First-principles data

DFT (LDA) gives Sb2TeSe (space group P3m1) a computed max. energy gap near EF of 0.201 eV.

DFT-PBEsol predicts that Ta substituting for Mo in a sheet of MoO3 (12.5% Ta) has a computed max. energy gap near EF of 1.299 eV and a computed energy gap between occupied and unoccupied states of 0.193 eV.

mBJ predicts that Al2AsGa2P3 (space group Pm, monoclinic) (+3.6% biaxial strain in the (100) plane (hexagonal {0001})) has a computed max. energy gap near EF of 1.699 eV and a computed energy gap between occupied and unoccupied states of 1.699 eV.

DFT-PBEsol predicts that Al_Si (site 2 of 2) in GeO8Si3 (space group Cmmm, orthorhombic) (1 out of 6) has a computed max. energy gap near EF of 3.913 eV and a computed energy gap between occupied and unoccupied states of 0.000 eV.

r2SCAN+rVV10 gives Te_S (site 2 of 2) in MoSSe (space group C2/m, monoclinic) (1 out of 8) a computed max. energy gap near EF of 0.798 eV and a computed energy gap between occupied and unoccupied states of 0.798 eV. When MoSSe (P3m1) is measured, the optical gap is 1.68 eV (film, 1 layer, photoluminescence).

LAK predicts that Sc_In (q = 0) in InN4Sc2Y (space group I-4m2, tetragonal) (simulation box of 32 atoms) has a computed max. energy gap near EF of 1.222 eV and a computed energy gap between occupied and unoccupied states of 1.222 eV.

rev-vdW-DF2 gives v_Zr (q = 0) (next to 2 S and 4 Se) in SSe3Zr2 (space group Cm, monoclinic) (simulation box of 36 atoms) (remark: doubtful: the cell, or its vacuum, may be too small for this result) a computed max. energy gap near EF of 0.573 eV and a computed energy gap between occupied and unoccupied states of 0.000 eV.

DFT-PBEsol gives Sb substituting for Ge (site 1 of 3) in Ge3Sn3N8 (space group Pm) (1 in 6) a computed max. energy gap near EF of 0.492 eV and a computed energy gap between occupied and unoccupied states of 0.000 eV.

HSE06@PBE predicts that v_O (q = 0) (next to 3 Al and 1 Mg) in Al4CdMgO8 (space group F-43m, cubic) (simulation box of 28 atoms) has a computed max. energy gap near EF of 2.564 eV and a computed energy gap between occupied and unoccupied states of 2.564 eV.

DFT-r2SCAN predicts that zinc-blende AlN has a computed max. energy gap near EF of 3.935 eV and a computed energy gap between occupied and unoccupied states of 3.935 eV. As measured, it has a band gap of 5.34 eV (zinc blende, indirect).

DFT (LDA) gives Si_Ge (q = 0) (next to 4 Ge) in Ge2Si3 (space group Cm, monoclinic) (simulation box of 30 atoms) (remark: doubtful: the k-points may have missed a band edge, or a crossing of bands) a computed max. energy gap near EF of 0.585 eV and a computed energy gap between occupied and unoccupied states of 0.585 eV.

DFT-r2SCAN predicts that AlB4GaN6 (space group Pm, monoclinic) has a computed max. energy gap near EF of 3.375 eV and a computed energy gap between occupied and unoccupied states of 3.375 eV.

DFT-PBEsol predicts that ScAlO3 (space group R32) has a computed max. energy gap near EF of 4.359 eV and a computed energy gap between occupied and unoccupied states of 4.359 eV.

HSE06@PBE gives Te substituting for Se (next to 1 Hg and 3 Mg) in HgMgSe2 (space group P63mc) (1 in 16) a computed max. energy gap near EF of 1.025 eV and a computed energy gap between occupied and unoccupied states of 1.025 eV.

HSE06@PBE predicts that HfMg4N4 (space group P-43m, cubic) has a computed max. energy gap near EF of 3.561 eV and a computed energy gap between occupied and unoccupied states of 3.561 eV.

DFT-r2SCAN gives Br_i (q = 0) in BrCa2N (space group R-3m, rhombohedral) ((0001) biaxial strain ε = +2.25% (indexed on the ordered crystal's axes), 28 atoms per cell) (remark: doubtful) a computed max. energy gap near EF of 1.831 eV.

DFT-PBEsol gives a neutral Zn vacancy (site 3 of 3) in Zn6Te5Se (space group P31m) (36-atom cell) a computed max. energy gap near EF of 1.084 eV and a computed energy gap between occupied and unoccupied states of 0.000 eV.

mBJ predicts that MoS3SeW (space group P3m1, trigonal) has a computed max. energy gap near EF of 0.983 eV and a computed energy gap between occupied and unoccupied states of 0.983 eV.

DFT-r2SCAN predicts that Te_As in AsGa2In2P3 (space group Cmm2, orthorhombic) (1 out of 4) has a computed max. energy gap near EF of 0.929 eV and a computed energy gap between occupied and unoccupied states of 0.000 eV.

HSE06@PBE gives SSe3SnZr (space group Cm, monoclinic) a computed max. energy gap near EF of 1.163 eV and a computed energy gap between occupied and unoccupied states of 1.163 eV.

DFT-PBE gives v_Cu (q = 0) (site 2 of 2) in Cu3NbS2Se2 (space group Cmm2, orthorhombic) (simulation box of 32 atoms) a computed max. energy gap near EF of 1.423 eV and a computed energy gap between occupied and unoccupied states of 0.000 eV.

DFT (LDA) gives In substituting for Zn in Be3ZnO3Se (space group Pm) (1 in 4) (remark: doubtful) a computed max. energy gap near EF of 1.004 eV.

vdW-DF-cx gives v_In (q = 0) (site 2 of 2) in Al2InN3 (space group Cm, monoclinic) (simulation box of 36 atoms) a computed max. energy gap near EF of 1.228 eV and a computed energy gap between occupied and unoccupied states of 0.094 eV.

DFT-PBEsol gives B_Si in HfO4Si (space group F-43m, cubic) (1 out of 4) a computed max. energy gap near EF of 4.544 eV and a computed energy gap between occupied and unoccupied states of 0.000 eV. Experimentally, undoped HfO4Si (amorphous) has a band gap of 6.0 eV.

DFT (LDA) gives Sb_Cr in CrSiTe3 (space group R-3, rhombohedral) (1 out of 6) a computed max. energy gap near EF of 0.319 eV and a computed energy gap between occupied and unoccupied states of 0.319 eV. As measured, undoped CrSiTe3 (layered rhombohedral R-3) has a band gap of 0.4 eV (single crystal, 300 K, UV-visible absorption).

RPBE predicts that Lu_i (q = 0) in GaIn2LuO6 (space group R3, rhombohedral) (simulation box of 40 atoms) has a computed max. energy gap near EF of 1.749 eV and a computed energy gap between occupied and unoccupied states of 0.000 eV.

DFT-PBE predicts that v_O (q = 0) (site 3 of 4) in MgO8W2Zn (space group P2, monoclinic) (simulation box of 24 atoms) (remark: doubtful) has a computed max. energy gap near EF of 2.570 eV and a computed energy gap between occupied and unoccupied states of 0.208 eV.

PBE0 predicts that v_In (q = 0) (site 2 of 2) in AlIn2N3 (space group P3m1, trigonal) (simulation box of 24 atoms) has a computed max. energy gap near EF of 2.001 eV, a computed energy gap between occupied and unoccupied states of 2.001 eV, a total magnetic moment per cell of 3 μ_B and a maximum spin magnetic moment on a single atom of 0.587 μ_B.

DFT-HSE06 predicts that GaO4ScZn (space group R3m, rhombohedral) has a computed max. energy gap near EF of 4.189 eV and a computed energy gap between occupied and unoccupied states of 4.189 eV.

HSE06@PBE predicts that Cd2HgS2Se (space group P3m1) has a computed max. energy gap near EF of 0.971 eV and a computed energy gap between occupied and unoccupied states of 0.971 eV.

DFT-PBE gives Sn_Ga in GaInO6Sc2 (space group R3, rhombohedral) (1 out of 4) a computed max. energy gap near EF of 2.795 eV and a computed energy gap between occupied and unoccupied states of 0.000 eV.

DFT-HSE06 gives CaNa3Se4Y (space group P-43m, cubic) a computed max. energy gap near EF of 3.522 eV and a computed energy gap between occupied and unoccupied states of 3.522 eV.